crystal & space group & case & theory & remark & highest optical phonon frequency at Γ [cm⁻¹] & measured \\
\hline
ordered Cd₀.₄Hg₀.₄Zn₀.₂S & #160 & biaxial ε_∥ = +1.5%, (0001) plane & Stillinger-Weber (force field) & without LO-TO splitting & 439 & - \\
Nb₂Pd & #140 & - & MACE-MPA-0 (machine-learned potential) & without LO-TO splitting & 254 & - \\
MgAl₂Se₄ & #121 & - & GGA-PBEsol & without LO-TO splitting & 411 & - \\
B19 TiPt & Pmma & -1% biaxial strain in the (001) plane & r²SCAN & without LO-TO splitting & 268 & - \\
CsKSeF₆ & #149 & - & r²SCAN & without LO-TO splitting & 523 & - \\
Y₃Cu₂Ag & #123 & - & GGA-PBEsol & without LO-TO splitting & 162 & - \\
Au₆CdAg & #65 & - & r²SCAN & without LO-TO splitting & 151 & - \\
Ti₃NbNi₂ & #42 & - & HSE & without LO-TO splitting & 314 & - \\
ordered Ga₀.₁₂₅Al₀.₈₇₅N & #65 & biaxial ε_∥ = +1%, (001) plane & GGA-PBEsol & without LO-TO splitting & 743 & - \\
CsRb2NbSe3Te & Cm & - & PET-OMat-S (machine-learned potential) & without LO-TO splitting & 309 & - \\
As₄O₅ & #11 & - & rVV10 & without LO-TO splitting & 687 & - \\
BeCd₃Te₄ & #121 & - & GGA-PBEsol & without LO-TO splitting & 428 & - \\
K2YBiS4 & P2/m & - & HISS+SOC & without LO-TO splitting & 274 & - \\
YZn₄Ag & #216 & - & PET-OMat-S (machine-learned potential) & without LO-TO splitting & 228 & - \\
NiCu₂ & #139 & - & BEEF-vdW & without LO-TO splitting & 235 & - \\
Cs₃Au₃P₂ & #166 & uniaxial strain ε = +1.5% along [112̄0] & r²SCAN & without LO-TO splitting & 307 & - \\
Mg2HgZn2Se5 & I-4m2 & at 2 GPa & r²SCAN & without LO-TO splitting & 347 & - \\
hexagonal diamond Si & P63/mmc & -1% uniaxial strain along [0001] & GFN1-xTB (tight binding) & without LO-TO splitting & 442 & unstrained Si (4-layer polytype, P63/mmc): highest zone-centre phonon 516 cm⁻¹ (powder, Raman at room temperature) \\
GeSbSe₃ & #148 & uniaxially strained by +1% along [11̄00], zero transverse strain & PET-OMat-S+D3(BJ) (machine-learned potential) & without LO-TO splitting & 305 & - \\
VIr₅ & #123 & - & MACE-MPA-0 (machine-learned potential) & without LO-TO splitting & 231 & - \\
InGaBP3 & P63mc & -1% biaxial strain in the (0001) plane & PET-OMAD-S (machine-learned potential) & without LO-TO splitting & 686 & - \\
MoN2 & P63/mmc & -2.4% uniaxial strain along [11-20] & GGA-PBEsol & without LO-TO splitting & 1149 & - \\
Mo₃P & #223 & - & GGA-PBEsol & without LO-TO splitting & 315 & - \\
La₆MoSe₁₂ & #148 & - & GGA-PBEsol & without LO-TO splitting & 218 & - \\
NbMnPt₂ & #139 & - & SevenNet-l3i5 (machine-learned potential) & not the ground state; without LO-TO splitting & 229 & - \\
TiSiO₄ & #65 & - & GGA-PBEsol & without LO-TO splitting & 849 & - \\
ScZrRuCo & #99 & biaxial ε_∥ = +1.2%, (100) plane & PET-OMat-S (machine-learned potential) & without LO-TO splitting & 286 & - \\
ordered Sr₀.₅Ca₀.₅S & #166 & - & PET-OMat-S (machine-learned potential) & without LO-TO splitting & 255 & - \\
In₄BiSb₂Se & #121 & - & GGA-PBEsol & without LO-TO splitting & 166 & - \\
LiBa₂RuO₆ & #225 & - & MACE-MPA-0 (machine-learned potential) & without LO-TO splitting & 656 & - \\
HfVPtS₆ & #156 & - & r2SCAN+rVV10 & without LO-TO splitting & 351 & - \\
ScIn₃BN₅ & #160 & - & r²SCAN & without LO-TO splitting & 1180 & - \\